Computed values

NiPdZn₂ (P4/mmm, tetragonal) (under uniaxial strain of +1.6% in the [110] direction, other dimensions fixed) was studied in PET-OMat-S (machine-learned potential), where its E(ε) − E(0) equals 2.328 meV atom⁻¹ and its axial stress under uniaxial loading (tensile positive) equals 3.456 GPa.
NbPtS₂Se₂ (P3m1, trigonal) was studied in PBEsol, where its electronic density of states near the Fermi level (within about 0.2 eV) equals 0.418 states/eV per atom.
Within PBEsol, FeNi₃ (R-3m, rhombohedral) (-1% axial strain in the [11-20] direction) is found to have an atomic volume of 10.5 Å3/atom. In the lab, unstrained FeNi3 (Pm-3m) shows a volume of 11.14 Å³/atom (diffraction).
WMoS4 (P-6m2) was studied in rSCAN, where its theoretical electronic band gap equals 1.00 eV. When WMoS4 (alloy, P63/mmc) is measured, the band gap is 1.4 eV (photoluminescence at ambient conditions).
Ge₅Sn (P2₁, monoclinic) was studied in PET-MAD-S 1.6 (machine-learned potential), where its ΔH_f equals 0.21 eV per atom.
AgAlCl₄ (P-42c, tetragonal) was studied in PBE, where its electron band mass equals 0.49 m_e.
Within MS2, CGe₂OS (Cc, monoclinic) ((001)-plane biaxial strain: -0.75%) is found to have an electron band mass of 0.36 m_e.
Within PBE, NbO₄Sc (P-4m2, tetragonal) (under 4 GPa) is found to have a hole conductivity effective mass (directional harmonic mean) of 1.327 m_e.
CrVO4-type O₄PV was studied in PBE+U, where its ΔH_f equals -2.71 eV per atom.
Within HSE06, a 2D slab of OPb is found to have an electron affinity χ of 1.78 eV.
Within PET-MAD-S 1.6 (machine-learned potential), Ga2Al2SbAs3 (R3m) is found to have a ΔH_f of -0.46 eV per atom.
Within HSE06, a 2D slab of BiBr₆Sb is found to have an ionization energy of 7.28 eV.
Within PBEsol, BN₄Sc₃ (Pm, monoclinic) (under 6 GPa) is found to have an electron band mass of 0.84 m_e.
CsCl-type IRb (Pm-3m, cubic) was studied in MACE-MPA-0 (machine-learned potential), where its atomic volume equals 45.1 Å3/atom. Experimentally, IRb (Fm-3m) has a volume of 49.47 Å³/atom (diffraction).
InTe (R3m, rhombohedral) was studied in r²SCAN+D3(BJ) (remark: doubtful: it includes the strain energy of another functional's geometry), where its E − E(C2/m) equals -44.01 meV atom⁻¹.
Within PBE, Eu₂SeTe (R-3m, rhombohedral) ((0001)-plane biaxial strain: +1.6%) (remark: doubtful) is found to have an electronic density of states near the Fermi level (within about 0.2 eV) of 0.611 states/eV per atom and a spin polarisation in the vicinity of the Fermi level of 86.99 %.
Within PBEsol, Ag₂Ni₃Sn₂ (C2/m, monoclinic) ((001)-plane biaxial strain: -3.6%) is found to have an electronic density of states near the Fermi level (within about 0.2 eV) of 0.605 states/eV per atom, an E(ε) − E(0) of 12.80 meV atom⁻¹ and a direction-averaged in-plane stress σ_ip (positive for tension) of -2.804 GPa.
BaSSnTe (Pmm2, orthorhombic) was studied in PBEsol (remark: doubtful), where its unit-cell edge length a equals 4.313 Å.
Within PBEsol, rutile F₂Fe is found to have a net magnetic moment μ of 0.00 μB per atom. Experimentally, F2Fe (amorphous) has a saturation moment per atom of 1.3 μB (film, approximate; saturated at high field, below 21 K, magnetization).
Within PBE+rVV10L, Ge₅Si₁₁ (Pm, monoclinic) ((001) plane strained biaxially by +1%, remaining dimensions unchanged) is found to have a theoretical direct band gap of 0.540 eV.
Within PBE, InP₃Y₂ (P-6m2, hexagonal) is found to have an electronic density of states near the Fermi level (within about 0.2 eV) of 0.202 states/eV per atom.
Co₃Ta (R-3m, rhombohedral) (+1.5% axial strain in the [0001] direction) was studied in PBE, where its average Poisson strain equals -0.345 %.
Br₆CaCs₂Zn (Fm-3m, cubic) was studied in PBE+D3, where its theoretical electronic band gap equals 2.38 eV.
AlAuGe₂Sc₂ (Pmm2, orthorhombic) was studied in vdW-DF, where its atomic volume equals 19.4 Å3/atom.
Within MACE-MPA-0 (machine-learned potential), Ge₂Si₂TaTi₃ (Pmmm, orthorhombic) (+1.5% axial strain in the [010] direction) is found to have an E(ε) − E(0) of 1.476 meV atom⁻¹ and an axial stress under uniaxial loading (tensile positive) of 2.060 GPa.
Within PBEsol, CuPt-ordered GaInSb₂ is found to have a density of 5.624 g/cm^3, a mean nearest-neighbour distance of 2.694 Å, a unit-cell edge length a of 4.466 Å, a cell parameter along the c axis of 21.95 Å and a closest interatomic contact involving gallium of 2.647 Å.
KMgSb (P4/nmm, tetragonal) was studied in PBE, where its elastic constant C33 equals 33.59 GPa, its elastic constant C44 equals 11.32 GPa, its Poisson's ratio from the Hill-averaged bulk and shear moduli equals 0.235, its aggregate compressional wave velocity V_P equals 3.646 km s⁻¹, its polycrystalline transverse sound velocity equals 2.144 km s⁻¹ and its elastic-constant Debye temperature T_D equals 221.5 K.
AgAuI₂ (P3m1, trigonal) was studied in PET-OMAD-S (machine-learned potential), where its ΔH_f equals -0.14 eV per atom.
Al₂As₂InSb (Imm2, orthorhombic) was studied in LDA (remark: without LO-TO splitting), where its highest-frequency Γ mode without LO–TO splitting equals 351 cm⁻¹.
CrCoBr4 (Cmmm) was studied in PBE, where its electronic density of states near the Fermi level (within about 0.2 eV) equals 0.723 states/eV per atom, its spin polarisation in the vicinity of the Fermi level equals 99.94 % and its maximum local spin moment equals 3.016 Bohr magnetons.
GeSi3O8 (C2) (+1.6% uniaxial strain along [010]) was studied in PBEsol, where its theoretical direct band gap equals 4.586 eV.
Within PBEsol, BaCaHf2O6 (P4/mmm) is found to have an atomic volume of 13.9 Å3/atom.